DFT results

formula, space group, case, theory, remark, result, measured
PdNiGeSi, "P2_1, No. 4", "Cu substitutional on Ni (Cu_Ni), 1 in 8", DFT (PBEsol), -, substitution energy 0.98 eV, -
CdI2-type FeI2, -, "nanosheet, 1 layer", DFT (PBEsol), -, density of states within about 0.2 eV of the Fermi level 1.445 states/eV per atom; spin polarisation near the Fermi level -100 %; largest spin moment on one atom 3.280 μB, -
RuPtGeSi(100) surface, "P2_1, No. 4", 9.6 Å film, r2SCAN meta-GGA, -, work function 4.62 eV, -
In2Al2P3As, "Pmm2, No. 25", -, GFN1-xTB (tight binding), -, volume 23.7 Å³/atom, -
HfZr7C2N6, "Pm, No. 6", -, DFT (PBEsol), -, volume 12.0 Å³/atom, -
Ni(111) surface, -, 10.2 Å film, r2SCAN meta-GGA, -, surface energy 2.10 J/m2, Ni (Fm-3m): mean surface energy = 2.28 J/m² (solid-vapor surface)
Bi4Sb2Te4S5, -, sheet, LAK, doubtful: it includes the strain energy of another functional's geometry, energy of mixing from Bi4Sb2Te9 and Bi4Sb2S9 as such sheets 37.69 meV/atom, -
TiWCP, R3m, -, DFT (PBEsol), -, density of states within about 0.2 eV of the Fermi level 0.523 states/eV per atom; mean Fermi velocity 3.915 10⁵ m/s, -
Li2TiO3, C2/c, "(010) surface, 12.8 Å film", revPBE, -, ionization energy 6.15 eV, -
PbBrI, "P3m1, No. 156", "nanosheet, 2 layers", HSE06@PBE, -, calculated band gap 3.24 eV, -
Li2MnCoAs2 (lithium manganese cobalt arsenide), "P-4m2, No. 115", -, DFT (PBE), doubtful, density of states within about 0.4 eV of the Fermi level 0.556 states/eV per atom; spin polarisation near the Fermi level -3.78 %; largest spin moment on one atom 2.384 μB, -
ReWMo2P4As4, "P1, No. 1", -, DFT (PBE), -, density of states within about 0.4 eV of the Fermi level 0.266 states/eV per atom, -
ScAl3N4 (scandium aluminum nitride), "P3m1, No. 156", "(11-20) slab, 8.0 Å film", r2SCAN meta-GGA, -, electron affinity 2.14 eV, -
Mo2C (molybdenum carbide), "Pbcn, No. 60", "(010) slab, 12.1 Å film", DFT (PBE), -, work function 4.13 eV, Mo2C (phase not stated): work function = 4.74 eV
TiSiO4(100) surface, "Cmmm, No. 65", 12.6 Å film, PBEsol+U, doubtful: it includes the strain energy of another functional's geometry, surface energy 0.95 J/m2, -
BaTiO3 (barium titanium oxide), "Pm, No. 6", "neutral interstitial H (H_i), 30-atom cell, from the pure elements", DFT (PBEsol), -, formation energy 0.84 eV, -
MoGeSi, "Pmn2_1, No. 31", "W substitutional on Mo (W_Mo) (next to 5 Ge and 4 Si), 25% W", PW91, -, density of states within about 0.4 eV of the Fermi level 0.121 states/eV per atom, -
Y2Sc3N5, I4/mmm, "(110) surface, 9.3 Å film", DFT (PBEsol), -, electron affinity 3.24 eV, -
Ni-Cu compound NiCu2, "I4/mmm, No. 139", "(001) slab, 10.6 Å film", PW91, doubtful, density of states within about 0.2 eV of the Fermi level 0.736 states/eV per atom, -
LaLuO3 (lanthanum lutetium oxide), "P3m1, No. 156", "(11-20) slab, 3.8 Å film", PBE0@PBE, -, calculated band gap 5.18 eV, "LaLuO3 (Pnma): optical gap = 5.6 eV (at an unstated temperature, on a single crystal)"
Sn2SSeTe2, "P3m1, No. 156", "neutral Sn-on-Te antisite defect (Sn_Te) (site 2 of 2), 24-atom cell, from the pure elements", SevenNet-l3i5 (machine-learned potential), doubtful: it includes the strain energy of another functional's geometry, formation energy -0.50 eV, -
V-Mn-Sn compound V3Mn3Sn2, "P-6m2, No. 187", -, LAK, doubtful, density of states within about 0.4 eV of the Fermi level 0.852 states/eV per atom; spin polarisation near the Fermi level -3.09 %; largest spin moment on one atom 3.074 μB, -
KMgH3 (potassium magnesium hydride), "Pm-3m, No. 221", "Ba substitutional on K (Ba_K), 1 in 8", DFT (PBEsol), doubtful, net spin moment of the cell 0.304 μB; largest spin moment on one atom 0.008 μB, -
Sb2Te3, "Pnma, No. 62", "nanosheet, 1 layer", PBE+D3(BJ), -, cleavage energy 0.46 J/m2, -
InGaN2 (indium gallium nitride), "P3m1, No. 156", -, PBEsol+D3(BJ), -, calculated band gap 0.44 eV, "In0.5Ga0.5N (alloy, wurtzite, P63mc): band gap = 1.75 eV (film, 295 K, optical absorption)"
AgCuI2, P21/m, "sheet, 1 layer", revPBE+D3, -, calculated smallest direct gap 2.057 eV, -
GeSb2Se2Te2, "R3m, No. 160", "neutral missing Te atom (v_Te) (3-fold site), 28-atom cell, from the pure elements", vdW-DF2, doubtful: it includes the strain energy of another functional's geometry, formation energy 1.72 eV, -
In2NP(11-20) surface, "P3m1, No. 156", 3.9 Å film, HSE06 hybrid DFT, -, calculated smallest direct gap 2.537 eV, -
Ca-Cu compound CaCu5, "P6/mmm, No. 191", -, DFT (PBE), -, density of states within about 0.4 eV of the Fermi level 0.400 states/eV per atom, -
Au-Cu compound Au2Cu, "P-3m1, No. 164", -, EAM (force field), -, volume 15.5 Å³/atom, -
CaF2-type NiSi2(111) surface, -, 6.3 Å film, DFT-LDA, -, density of states within about 0.2 eV of the Fermi level 0.453 states/eV per atom, -
In2AlN2As, "Cm, No. 8", -, SevenNet-0+D3(BJ) (machine-learned potential), -, transverse speed of sound in a polycrystal 2.033 km/s; elastic Debye temperature 262.6 K, -